- MnFe₂Co₃ (space group P4/mmm, #123): r2SCAN meta-GGA formation energy from the elements -0.23 eV atom⁻¹
- beta-bismuth tetratitanate, nonmagnetic calculation: r²SCAN+rVV10 formation energy from the elements -2.81 eV atom⁻¹
- BeCdSi2P4 (space group I-4): r2SCAN meta-GGA formation energy from the elements -0.32 eV atom⁻¹
- PtAg₂ (space group P-3m1, #164): r2SCAN meta-GGA formation energy from the elements -0.01 eV atom⁻¹
- Ca₂BiO₂(AsO₄) (space group Cmc2₁, #36): r²SCAN+rVV10 formation energy from the elements -2.35 eV atom⁻¹
- DyFe6GaGe5 (space group P-6m2): r2SCAN meta-GGA formation energy from the elements -0.25 eV atom⁻¹
- ordered InSb₀.₅P₀.₅ (space group I-42d, #122): HSE06 hybrid DFT formation energy from the elements -0.26 eV atom⁻¹
- wolframite-type nickel(II) molybdate: r²SCAN+U formation energy from the elements -1.74 eV atom⁻¹; vs measured: NiMoO4 (C2/m): formation enthalpy = -251.3 kcal/mol (298 K)
- LiMoN₂ (space group R3m, #160): r2SCAN meta-GGA formation energy from the elements -0.62 eV atom⁻¹; vs measured: LiMoN2 (R3): formation enthalpy = -390 kJ/mol (high-temperature calorimetry)
- Ag3AsS3 (space group R3c): HSE06 hybrid DFT formation energy from the elements -0.18 eV atom⁻¹; vs measured: formation enthalpy = -121.4 kJ/mol (powder, 298 K, EMF with solid electrolyte)
- Ba₂Ag₂HfSe₅ (space group C2/m, #12): r²SCAN+rVV10 formation energy from the elements -1.46 eV atom⁻¹
- D022 TaPd₃ (space group I4/mmm, #139): r2SCAN meta-GGA formation energy from the elements -0.48 eV atom⁻¹; vs measured: formation enthalpy = -144.4 kJ/mol (direct synthesis calorimetry at 1473 K)
- Ba₂NiH₅ (space group P4/nmm, #129): r2SCAN meta-GGA formation energy from the elements -0.53 eV atom⁻¹
- Ca₂P₂S₆ (space group P2₁/c, #14): r2SCAN meta-GGA formation energy from the elements -1.25 eV atom⁻¹
- nickel tungsten oxide (space group P2/c, #13): r²SCAN+U+rVV10 formation energy from the elements -1.95 eV atom⁻¹; vs measured: formation enthalpy = -1128.4 kJ/mol (298 K)
- TaPd (space group P4/nmm): r2SCAN meta-GGA formation energy from the elements -0.37 eV atom⁻¹
- Th₂B₂C₃ (space group C2/m, #12): r2SCAN meta-GGA formation energy from the elements -0.54 eV atom⁻¹
- Li2WTcO6 (space group R3): r²SCAN+U formation energy from the elements -2.15 eV atom⁻¹
- ScCr(BO3)2 (space group R-3): HSE06 hybrid DFT formation energy from the elements -2.81 eV atom⁻¹
- CdBe₂Se₃ (space group Fdd2, #43): r²SCAN+rVV10 formation energy from the elements -0.82 eV atom⁻¹
- cubic Sr₂ZnMoO₆, nonmagnetic calculation: r2SCAN meta-GGA formation energy from the elements -2.59 eV atom⁻¹
- BaGaH₅ (space group Pmn2₁, #31): r2SCAN meta-GGA formation energy from the elements -0.34 eV atom⁻¹
- double perovskite Ca₂NiOsO₆: r²SCANh formation energy from the elements -2.13 eV atom⁻¹
- magnesium pyrovanadate (space group C2/m, #12): r2SCAN meta-GGA formation energy from the elements -2.77 eV atom⁻¹; vs measured: Mg2V2O7 (phase not stated): formation enthalpy = -2836 kJ/mol (298 K)
- Ni₄TiGeO₈ (space group F-43m, #216): r2SCAN meta-GGA formation energy from the elements -1.80 eV atom⁻¹
- AuInSe₂ (space group Fdd2, #43): HSE06 hybrid DFT formation energy from the elements -0.40 eV atom⁻¹
- cubic TiS2 (space group Fd-3m): r2SCAN meta-GGA formation energy from the elements -1.48 eV atom⁻¹; vs measured: TiS2 (P-3m1): formation enthalpy = -407 kJ/mol (powder, thermochemical tables of Kubaschewski et al.)
- MnSeO4 (space group Cmcm): r²SCAN+U formation energy from the elements -1.31 eV atom⁻¹
- Ti₄SiC₃ MAX phase: r2SCAN meta-GGA formation energy from the elements -0.94 eV atom⁻¹
- sodium ferrite (space group Pna2₁, #33): HSE06 hybrid DFT formation energy from the elements -1.80 eV atom⁻¹; vs measured: formation enthalpy = -698.3 kJ/mol (orthorhombic, 298 K)
- monoclinic copper germanium sulphide: r²SCAN+rVV10 formation energy from the elements -0.41 eV atom⁻¹; vs measured: formation enthalpy = -0.39 eV/atom (298 K, EMF)
- CaSn₄Te₅ (space group I4/mmm, #139): r²SCAN+rVV10 formation energy from the elements -0.60 eV atom⁻¹